optB88-vdW gives SrZrO3 [Pnma] a computed largest E<sub>g</sub> near the Fermi energy of 3.710 eV and a computed energy gap between occupied and unoccupied states of 3.710 eV. MACE-MPA-0 (machine-learned potential) gives the copper zinc bromide Cu<sub>2</sub>ZnBr<sub>4</sub> [No. 121] (remark: without LO-TO splitting) an ω<sub>max</sub>(Γ) of 187 cm-1. PBEsol gives Mg6AgGa [Fmmm] an electronic density of states near the Fermi level (within about 0.4 eV) of 0.375 states/eV per atom. sX-LDA gives a freestanding sheet of Hf<sub>2</sub>SnS<sub>4</sub>Se<sub>2</sub> [No. 8] (1L) a computed VBM–CBM gap of 1.13 eV. PBEsol predicts that an Au substitutional on Co (Au<sub>Co</sub>) in CsCl-type cobalt monosilicide (12.5% Au doping) has an electronic density of states near the Fermi level (within about 0.4 eV) of 0.823 states/eV per atom, a spin polarisation of the electronic states near the Fermi level of -12.04 %, a total spin moment per cell of 1.136 μ_B and a maximum site-projected spin moment of 0.192 μ_B. LDA predicts that the (101) surface of Nb-Rh compound NbRh [No. 123] (11.4 Å thick film) (remark: doubtful: it includes the strain energy of another functional's geometry) has a surface energy σ of 2.57 J/m2. r2SCAN predicts that the yttrium nickel silicide YNi<sub>11</sub>Si [No. 12] has an electronic density of states near the Fermi level (within about 0.4 eV) of 0.996 states/eV per atom, a spin polarisation of the electronic states near the Fermi level of -57.56 % and a maximum site-projected spin moment of 0.660 μ_B. HSE06 gives a Ga substitutional on Si (Ga<sub>Si</sub>) in strontium silver silicide SrAgSi [No. 194] (on 1 of 8 sublattice sites) an electronic density of states near the Fermi level (within about 0.4 eV) of 0.565 states/eV per atom. r2SCAN predicts that the Sc-Mn-Al compound ScMn<sub>2</sub>Al<sub>5</sub> [No. 139] has an atomic volume of 15.5 Å³ per atom. r2SCAN gives a neutral Hf vacancy (site 1 of 2) in Hf4AuZnC2 [P-6m2] (32-atom cell) an average outward relaxation of the first-neighbor shell around the defect of 0.119 Å and a max. displacement of host atoms of 0.312 Å. PBEsol gives the Nb-Ru-Pd compound Nb<sub>5</sub>Ru<sub>6</sub>Pd [No. 71] an electronic density of states near the Fermi level (within about 0.4 eV) of 0.775 states/eV per atom, a Voigt–Reuss–Hill shear modulus of 78.86 GPa, a Young's modulus E in the Hill approximation of 214.3 GPa, a Voigt-Reuss-Hill Poisson ratio ν<sub>VRH</sub> of 0.359, a longitudinal acoustic velocity (polycrystalline average) of 5.794 km s⁻¹ and an aggregate shear-wave velocity V<sub>S</sub> of 2.717 km s⁻¹. r2SCAN gives a (001)-oriented ordered PbS<sub>0.5</sub>Te<sub>0.5</sub> surface [No. 12] (14.3 Å thick film) a surface energy σ of 0.28 J/m2. r2SCAN gives a neutral Ti-on-Pd antisite (Ti<sub>Pd</sub>) in Ti-Pd-In compound Ti<sub>6</sub>PdIn [No. 200] (relative to the pure elements, supercell of 32 atoms) an E<sub>f</sub> of 2.28 eV. r2SCAN gives a (010)-oriented scandium(III) telluride surface [No. 71] (11.5 Å thick film) a surface energy σ of 0.28 J/m2. HISS predicts that tavorite LiFeSO4F [P-1] (remark: doubtful) has a computed largest E<sub>g</sub> near the Fermi energy of 5.811 eV. PBEsol gives the Sc-Co-Ga compound Sc<sub>5</sub>Co<sub>4</sub>Ga [No. 123] an atomic volume of 15.3 Å³ per atom. PBEsol+DMFT gives a neutral vanadium vacancy (Vac<sub>V</sub>) in hafnium vanadium nitride Hf<sub>2</sub>VN<sub>3</sub> [No. 164] (supercell size: 24 atoms) a largest paramagnetic-state d-shell local moment at long times of 1.812 μ_B and a max. instantaneous d moment of 2.344 μ_B. PET-OMat-S (machine-learned potential) gives ordered ScSe<sub>0.5</sub>S<sub>0.5</sub> [No. 160] a Voigt–Reuss–Hill shear modulus of 53.65 GPa, a Young's modulus E in the Hill approximation of 133.9 GPa, a second-order elastic constant C<sub>11</sub> of 146.5 GPa, a second-order elastic constant C<sub>12</sub> of 48.00 GPa, a second-order elastic constant C<sub>13</sub> of 60.24 GPa and a second-order elastic constant C<sub>33</sub> of 169.7 GPa. LDA (VWN) gives Ca<sub>2</sub>SCl<sub>2</sub> [No. 166] a computed VBM–CBM gap of 3.46 eV. PBEsol predicts that MnNi<sub>4</sub>Si<sub>5</sub>Ge [No. 8] has an atomic volume of 13.3 Å³ per atom. WC predicts that a (110)-oriented film of Mo-Cr compound MoCr (thickness: approx. 10 Å) has an electronic density of states near the Fermi level (within about 0.2 eV) of 0.968 states/eV per atom. r2SCAN predicts that a neutral Hg-on-Zn antisite (Hg<sub>Zn</sub>) (site 3 of 3) in Hg<sub>3</sub>Zn<sub>3</sub>S<sub>2</sub>Se<sub>4</sub> [No. 156] (relative to the pure elements, supercell of 48 atoms) has an E<sub>f</sub> of 1.30 eV. PBEsol gives Cr2NiCN [Cmc21] an electronic density of states near the Fermi level (within about 0.4 eV) of 0.765 states/eV per atom. PBEsol predicts that the scandium titanium arsenide ScTiAs<sub>2</sub> [No. 12] has an electronic density of states near the Fermi level (within about 0.4 eV) of 0.485 states/eV per atom and a ΔH<sub>mix</sub> relative to ScAs (P63/mmc) and TiAs (P63/mmc) of 34.97 meV per atom. r2SCAN+SOC gives the (001) surface of CuTiGe [I4/mmm] (13.0 Å film) an electronic density of states near the Fermi level (within about 0.2 eV) of 0.500 states/eV per atom. r2SCAN gives a Si substitutional on Bi (Si<sub>Bi</sub>) in La-Pd-Bi compound LaPd<sub>6</sub>Bi [No. 123] (on 1 of 4 sublattice sites) a substitution energy E<sub>sub</sub> of -0.24 eV. PBEsol predicts that AcHO2 [P21] has a θ<sub>D</sub> from the mean sound velocity of 300.7 K. HSE06 predicts that a neutral Y vacancy (V<sub>Y</sub>) (next to 3 Pt and 3 Se) in Y<sub>8</sub>Pt<sub>3</sub>PSe<sub>4</sub> [No. 166] (relative to the pure elements, supercell of 32 atoms) (remark: doubtful: it includes the strain energy of another functional's geometry) has an E<sub>f</sub> of 2.08 eV. mBEEF gives the magnesium vanadium oxide Mg<sub>5</sub>VO<sub>6</sub> [No. 12] (remark: doubtful: it includes the strain energy of another functional's geometry) a ΔH<sub>f</sub> of -2.87 eV per atom. PET-OMat-S (machine-learned potential) gives Sr3CaAu2P2 [Cm] a Voigt–Reuss–Hill shear modulus of 15.73 GPa, a Young's modulus E in the Hill approximation of 40.40 GPa, a maximum zone-centre vibrational frequency of the computational cell of 260.0 cm-1, a ΔH<sub>mix</sub> relative to Sr<sub>2</sub>AuP (R3m) and Ca<sub>2</sub>AuP (R3m) of 5.359 meV per atom, a Voigt-Reuss-Hill Poisson ratio ν<sub>VRH</sub> of 0.284 and a longitudinal acoustic velocity (polycrystalline average) of 3.208 km s⁻¹. r2SCAN predicts that the Co-Pt compound CoPt [No. 129] has a ΔH<sub>f</sub> of -0.09 eV per atom. When CoPt (P4/mmm) is measured, the formation enthalpy is -25 kJ/mol, or -0.13 eV/atom (thermochemical compilation). HSE06 predicts that the (100) surface of Au-Ag compound Au<sub>3</sub>Ag<sub>5</sub> [No. 119] (8.1 Å thick film) has a computed VBM–CBM gap of 0.00 eV.